Calculated properties

When Mg2ZnAs2 (P3m1) is calculated with HSE06, the calculated least direct gap is 1.46 eV. When UN2 (Fm-3m) is calculated with HSE06, the calculated least direct gap is 1.76 eV. We ran HSE06 on Ba2VO4 (P21/c) and found that its calculated least direct gap is 2.61 eV. When CaAl2Sb2O7 (R-3) is calculated with HSE06, the calculated least direct gap is 4.78 eV, the density is 4.11 g/cm³ and the energy above competing phases is 27 meV/atom. When SrAl2O4 (P21/c) is calculated with HSE06, the calculated least direct gap is 6.16 eV and the calculated band gap with spin-orbit coupling is 6.16 eV. When SrAl2O4 (P21) is measured, the optical gap is 6.5 eV (onset of fundamental absorption in VUV spectra). We ran HSE06 on MgZn4Te5 (I-4) and found that its calculated least direct gap is 2.42 eV. When In2AlAs3 (Imm2) is calculated with r2SCAN+rVV10, the calculated least direct gap is 0.85 eV. When La2W3O12 (C2/c) is calculated with HSE06, the calculated least direct gap is 5.47 eV, the calculated band gap with spin-orbit coupling is 5.36 eV, the density is 6.50 g/cm³ and the energy above competing phases is -19 meV/atom. When it is measured, the density is 6570 kg/m³. We ran HSE06 on K2Sn2S5 (C2/c) and found that its calculated least direct gap is 2.62 eV. When zavaritskite (BiOF) (P4/nmm) is calculated with HSE06, the calculated least direct gap is 4.55 eV. Measurements on it find a band gap of 3.6 eV (approximate value). We ran HSE06 on alpha-PbO2-type SnO2 (Pbcn) and found that its calculated least direct gap is 3.22 eV, its calculated band gap with spin-orbit coupling is 3.22 eV, its density is 7.07 g/cm³ and its energy above competing phases is 19 meV/atom. In experiments on SnO2 (Pbcn), the band gap is 3.74 eV (film, optical transmission). In experiments on SnO2 (phase not stated), the density is 6950 kg/m³ (tetragonal). When Zr3N4 (Pnma) is calculated with HSE06, the calculated least direct gap is 2.02 eV, the density is 6.38 g/cm³ and the energy above competing phases is -17 meV/atom. When Zr3N4 (cubic (c-Zr3N4), I-43d) is measured, the band gap is 1.6 eV. When Zr3N4 (phase not stated) is measured, the density is 5.9 g/cm³. We ran HSE06 on Hg2BeTe3 (Cc) and found that its calculated least direct gap is 1.17 eV. When weberite-type Y3TaO7 (C2221) is calculated with HSE06, the calculated least direct gap is 5.45 eV, the density is 6.37 g/cm³ and the energy above competing phases is -11 meV/atom. We ran HSE06 on AlGeTe (R-3m) and found that its calculated least direct gap is 1.26 eV and its calculated band gap with spin-orbit coupling is 1.19 eV. When In2AsP (P-4m2) is calculated with B3LYP, the calculated least direct gap is 0.66 eV, the calculated band gap with spin-orbit coupling is 0.57 eV, the density is 4.93 g/cm³ and the energy above competing phases is 7 meV/atom.